DFT results

DFT (PBE) run on Ta5PtB3 (space group Cmcm, no. 63) finished: density = 15.58 g/cm^3, energy above the lowest-energy combination of other phases = 33 meV atom⁻¹, atomisation energy per atom = 7.90 eV per atom, total density of states (TDOS) at EF = 0.32 per eV per atom
r2SCAN+rVV10 run on Tl2Ag2ZrSe4 (space group C2/m, no. 12) finished: ΔHf = -0.7 eV per atom
DFT (PBE) run on CaAs (space group P-62m, no. 189) finished: volume per atom = 27 Å³ per atom [observed: volume = 26.39 Å³/atom (diffraction)]
r2SCAN+rVV10 run on Ba2In4Ga2S11 (space group P1, no. 1) finished: ΔHf = -1.2 eV per atom
r2SCAN+rVV10 run on Cs3RbOBr2 (space group Immm) finished: ΔHf = -1.7 eV per atom
r2SCAN+U run on NiZrCl6 (space group Pnn2, no. 34) finished: net magnetization = 0.0 Bohr magnetons per atom
DFT (r2SCAN) run on Ta2RhIrSn2 (space group I-42d, no. 122) finished: net magnetization = 0.0 Bohr magnetons per atom
r2SCAN+U run on CsRbMnF6 (space group F-43m, no. 216) finished: density = 3.85 g/cm^3, energy above the lowest-energy combination of other phases = 7 meV atom⁻¹
DFT (r2SCAN) run on SrP4O11 (space group P2, no. 3) finished: net magnetization = 0.0 Bohr magnetons per atom
r2SCAN+rVV10 run on strontium indate (space group Fd-3m, no. 227) finished: ΔHf = -2.2 eV per atom
r2SCAN+D4 run on Ag3SO4 (space group P-3, no. 147) finished: ΔHf = -0.9 eV per atom
hybrid DFT (HSE06) run on Lu2HgF8 (space group Ama2, no. 40) finished: computed bandgap = 5.2 eV
hybrid DFT (HSE06) run on RbAg2AsO4 (space group I-42m, no. 121) finished: ΔHf = -1.1 eV per atom
r2SCAN+rVV10 run on ordered Ga0.5Al0.5Te0.75Se0.25 (space group P3m1, no. 156) finished: density = 4.66 g/cm^3, energy above the lowest-energy combination of other phases = 27 meV atom⁻¹, atomisation energy per atom = 3.48 eV per atom
DFT (r2SCAN) run on LiCuMoO4 (space group I-4, no. 82) finished: density = 4.07 g/cm^3, energy above the lowest-energy combination of other phases = 61 meV atom⁻¹, atomisation energy per atom = 5.00 eV per atom
DFT (r2SCAN) run on TiFe3N (space group P4/nmm) finished: volume per atom = 11 Å³ per atom
DFT (PBE) run on Co2SbAs3 (space group P-1) finished: ΔHf = -0.3 eV per atom
r2SCAN+D4 run on PSI3 (space group P21/m, no. 11) finished: ΔHf = -0.1 eV per atom
DFT (r2SCAN) run on LiCa2Os3 (space group P63/mmc, no. 194) finished: volume per atom = 18 Å³ per atom
DFT (PBEsol) run on fergusonite gadolinium niobate finished: high-frequency dielectric constant = 5.15, frequency of the lowest-lying optic mode at the zone centre = 113 cm-1, highest Γ-point phonon frequency including LO–TO splitting = 818 cm-1
DFT (PBE) run on KNa5O3 (space group P3m1, no. 156) finished: volume per atom = 16 Å³ per atom
DFT (PBE) run on Zr2Be (space group I4/mmm) finished: net magnetization = 0.0 Bohr magnetons per atom
hybrid DFT (HSE06) run on ZrSnS3 (space group Pnma, no. 62) finished: computed smallest valence-to-conduction band separation at the same k-point = 1.52 eV [observed: band gap = 1.21 eV (powder, optical measurement)]
DFT (r2SCAN) run on NaPt2Ga (space group P63/mmc), no spin finished: density = 11.53 g/cm^3, atomisation energy per atom = 4.23 eV per atom, total density of states (TDOS) at EF = 0.32 per eV per atom